Computed values

formula & space group & system & expt. & theory & result \\
\hline
Sr$_{2}$AgAuPSb & Cm & - & - & HSE12s & calculated E$_{g}$ 0.00 eV \\
delafossite CuAlO2 & R-3m & +3% biaxial strain in the (10-10) plane, other dimensions held & unstrained CuAlO2 (R-3m): static permittivity 5.5 (single crystal, along c, polarized infrared reflectance) & r2SCAN meta-GGA & total (electronic + ionic) dielectric constant 9.6 \\
CaGaAlS$_{4}$ (calcium gallium aluminum sulfide) & P4/nbm & - & - & r²SCAN+rVV10+SOC & mean atomic volume 21.7 Å^3/atom \\
TiRhAg intermetallic & C2/c & - & - & SG4 & mean atomic volume 15.2 Å^3/atom \\